BaSn(OH)6 (P21/c): calculated and measured properties

Volume
- calculated, r²SCAN: 10.35 Å³/atom
- measured: 10.34 Å³/atom (293 K, diffraction)